First-principles data

Task: estimate the r²SCAN result for Zn4SSeTe2 (I-4).
Answer: volume per atom 24.6 Å3/atom

Q: What does PET-OMAD-S (machine-learned potential) give for ordered Ba0.5Sr0.5Pb2 (P2/m) (periodic 1/1 multilayer) (remark: doubtful: it relaxed to a cell whose proportions differ from the given one's by over 8%)?
A: The volume per atom is 35.2 Å3/atom.

Q: What does PET-OMat-S (machine-learned potential) give for HfPd3 (Pm-3m)?
A: The volume per atom is 16.1 Å3/atom.
In experiments on HfPd3 (P63/mmc), the volume is 15.57 Å³/atom (diffraction).

Task: estimate the PET-MAD-S 1.6 (machine-learned potential) result for AgCu3Au3In (P-6m2) (3 + 3 superlattice).
Answer: volume per atom 16.0 Å3/atom

Q: What does rSCAN give for LaYAl2O6 (P4/mmm) (periodic 1/1 multilayer)?
A: The volume per atom is 10.4 Å3/atom.

Q: What does PET-OMat-S (machine-learned potential) give for GeSiC (I-4m2)?
A: The volume per atom is 14.2 Å3/atom.

Q: What does MACE-MPA-0 (machine-learned potential) give for CaYSeS (P4/mmm) (periodic 1/1 multilayer)?
A: The volume per atom is 23.5 Å3/atom.

Task: estimate the GGA-PBEsol result for Hf2ZrScNb4 (Cmm2) (periodic 1/1 multilayer).
Answer: volume per atom 19.6 Å3/atom

Q: What does GGA-PBEsol give for FeRuSi4 (Pmma) (periodic 2/2 multilayer)?
A: The volume per atom is 13.2 Å3/atom.

Task: estimate the MACE-MPA-0 (machine-learned potential) result for IrGe (Pnma).
Answer: volume per atom 15.9 Å3/atom
Measurements on IrGe (Pnma) find a volume of 15.37 Å³/atom (diffraction).

Task: estimate the PET-MAD-S 1.6 (machine-learned potential) result for TaNbWAl (P4/mmm) (periodic 2/2 multilayer).
Answer: volume per atom 16.8 Å3/atom

Task: estimate the GGA-PBEsol result for FeCoZnSi (P4/mmm) (1 + 1 superlattice).
Answer: volume per atom 10.8 Å3/atom

Q: What does GGA-PBEsol give for CaPb2Te3 (Immm)?
A: The volume per atom is 32.9 Å3/atom.

Q: What does r²SCAN give for B4SbAsP2 (Pm) (periodic 2/2 multilayer)?
A: The volume per atom is 13.6 Å3/atom.

Q: What does AM05 give for TiAlB4 (P6/mmm) (periodic 2/2 multilayer)?
A: The volume per atom is 8.4 Å3/atom.

Task: estimate the GGA-PBEsol result for Zn2VSe4 (I-4).
Answer: volume per atom 23.2 Å3/atom

Q: What does GGA-PBEsol give for FeRuAl2 (P4/mmm)?
A: The volume per atom is 12.5 Å3/atom.

Q: What does GGA-PBEsol give for LaYN2 (P4/mmm) (periodic 1/1 multilayer)?
A: The volume per atom is 16.3 Å3/atom.

Task: estimate the r²SCAN result for Ca2MgH6 (P-3m1).
Answer: volume per atom 10.3 Å3/atom

Task: estimate the PET-MAD-S 1.6 (machine-learned potential) result for Ga2BiAs (P-4m2).
Answer: volume per atom 27.3 Å3/atom

Q: What does GGA-PBEsol give for WV2Re2Al (Imm2) (periodic 1/1 multilayer)?
A: The volume per atom is 14.6 Å3/atom.

Q: What does HISS give for VCoSiGe (Pmm2) (1 + 1 superlattice)?
A: The volume per atom is 12.5 Å3/atom.

Q: What does GGA-PBEsol give for Fe3Pd2Pt2Ni (P4/nmm) (2 + 2 superlattice)?
A: The volume per atom is 13.2 Å3/atom.

Q: What does GGA-PBEsol give for ordered Mo0.5W0.5N2 (P-6m2) (periodic 2/2 multilayer)?
A: The volume per atom is 9.4 Å3/atom.

Q: What does GGA-PBEsol give for Zr2PdAuGa2 (P-6m2) (periodic 1/1 multilayer)?
A: The volume per atom is 17.2 Å3/atom.

Q: What does DFT-LDA give for MoWO6 (P3) (1 + 1 superlattice)?
A: The volume per atom is 11.5 Å3/atom.

Q: What does r²SCAN give for SrMg2P2 (I4/mmm)?
A: The volume per atom is 22.6 Å3/atom.

Task: estimate the r²SCAN result for hexagonal gadolinia.
Answer: volume per atom 14.2 Å3/atom
Experimentally, Gd2O3 (Ia-3) has a volume of 15.70 Å³/atom (diffraction).

Task: estimate the r²SCAN result for TaRuCoPt (Pmmm).
Answer: volume per atom 14.0 Å3/atom

Q: What does MACE-MPA-0 (machine-learned potential) give for MnPdAl2 (P4/mmm) (remark: doubtful: it relaxed to a cell whose proportions differ from the given one's by over 8%)?
A: The volume per atom is 13.5 Å3/atom.

Q: What does HSE give for ordered YSi1.5Ge1.5 (C2/m) (periodic 2/2 multilayer)?
A: The volume per atom is 19.6 Å3/atom.

Q: What does HSE give for lanthanum lutetium oxide (P2/m) (periodic 1/1 multilayer)?
A: The volume per atom is 14.7 Å3/atom.